Computed values

bismuth niobate [Cmmm, No. 65], at 16 GPa by GW (G0W0 from PBE) → calculated smallest direct gap 1.643 eV [lab value: BiNbO4 (P-1): optical gap = 3.36 eV (at an unstated temperature, by diffuse reflectance, on a polycrystal)]
Pb4SnS2Te3 [C2/m, No. 12], (001) in-plane biaxial strain of -0.5% by HSE06 → calculated smallest direct gap 0.361 eV
scandium aluminum nitride (Sc2AlN3) [P-3m1, No. 164], +2.4% strain applied along the [0001] axis by GW (G0W0 from PBEsol) → calculated smallest direct gap 2.830 eV
orthorhombic germanium monosulfide [Pnma, No. 62], -2% strain applied along the [010] axis by rev-vdW-DF2 → calculated smallest direct gap 1.118 eV [lab value: unstrained GeS (Pnma): smallest direct gap = 1.59 eV (single crystal, 295 K, photoreflectance)]
MgLiP [Pnma] by revPBE → calculated smallest direct gap 1.183 eV
Sc5InN6 [Cmmm], +2% biaxial strain in the (100) plane by LAK → calculated smallest direct gap 1.126 eV
zinc-blende aluminum antimonide, (111) in-plane biaxial strain of +4.5% by LDA → calculated smallest direct gap 0.525 eV [lab value: unstrained AlSb (F-43m): smallest direct gap = 2.2 eV]
Ge3Si3N8 [Pm, No. 6], +1% strain applied along the [100] axis by PBE → calculated smallest direct gap 3.110 eV
α-GeTe [R3m], +1.5% biaxial strain in the (0001) plane by HSE06@PBE → calculated smallest direct gap 0.754 eV
Sr2TiGeO6 [Fm-3m, No. 225] by B3LYP → calculated smallest direct gap 4.734 eV
lithium barium fluoride [Pm-3m, No. 221], +1.5% shear, axes [110] and [001] by MS2 → calculated smallest direct gap 6.961 eV [lab value: unstrained LiBaF3 (Pm-3m): band gap = 9.8 eV]
In2Al3P2As3 [R3m, No. 160], at 4 GPa by HSE06+D3(BJ) → calculated smallest direct gap 1.907 eV